First-principles data

compound, symmetry, system, method, "theoretical direct gap Eg,dir [eV]", lab value
orthorhombic RbKCsTiOF₅, Imm2, -, HSE06, 6.313, -
rhombohedral Ba₂AgP (barium silver phosphide), R3m, -, HSE06, 1.472, -
monoclinic KTl₂InBr₄ (potassium thallium indium bromide), P2/m, (100) in-plane biaxial strain of -0.8%, HSE06, 2.448, -
orthorhombic SnSiO₄, Cmmm, sheared by +3% between the [001] and [010] axes, HSE06, 4.097, -
Ba3Ti2O7, Fmm2, -0.75% uniaxial strain along [010], RS-DDH+SOC, 4.440, -
Ag2SnPbBr6, Cm, -, LDA, 2.052, -
trigonal SiSe₂, P3₂21, -, N12-SX, 2.772, -
orthorhombic SnGeO₄, Cmmm, (001) in-plane biaxial strain of -1.5%, GW (G₀W₀@HSE06), 3.894, -
ScGaN2, P2/m, -, PBEsol, 1.208, -
tetragonal ScGaAlN₃ (scandium gallium aluminum nitride), I4mm, under 16 GPa, HSE06, 1.861, -
tetragonal KIn₄I₅ (potassium indium iodide), I4/m, -, RS-DDH, 2.544, -
orthorhombic Bi₂SiO₅, Cmc2₁, (100) in-plane biaxial strain of -0.5%, HISS, 4.688, -
tetragonal AuCuAl₂Se₄ (gold copper aluminum selenide), I4̄, sheared by +2.25% between the [100] and [001] axes, PBEsol, 0.544, -
Sc3AlN4, Pm-3m, -0.75% uniaxial strain along [001], B3LYP, 1.875, -
scheelite-type BaWO₄, -, -, DD-r²SCANH, 7.970, -
tetragonal In₃Ga₂AlSb₆ (indium gallium aluminum antimonide), P4̄m2, -, HSE06, 0.628, -
AgGa3As2Se2, P-4m2, -, r²SCAN, 0.423, -
cubic LiCaCoH₆ (lithium calcium cobalt hydride), F4̄3m, (110) in-plane biaxial strain of -2%, PBE0, 5.248, -
tetragonal SrNaN (strontium sodium nitride), I4mm, -, HSE06, 1.399, -
trigonal ZnS (zinc sulfide), P3m1, (0001) in-plane biaxial strain of +1.6%, r²SCAN+D3(BJ), 2.598, "unstrained ZnS (F-43m): band gap 3.7 eV (295 K, optical transmission)"
monoclinic Mg₃ZnO₄ (magnesium zinc oxide), C2/m, -, SCAN0, 6.845, -
InAl3P3As, P3m1, -, HSE06, 2.376, -
rhombohedral Sn₃AsO₄F₃, R3, in the Sn₃PO₄F₃ lattice, B1WC, 4.556, -
rhombohedral TiSnPtS₆ (titanium tin platinum sulfide), R3, under 8 GPa, r²SCAN0, 1.878, -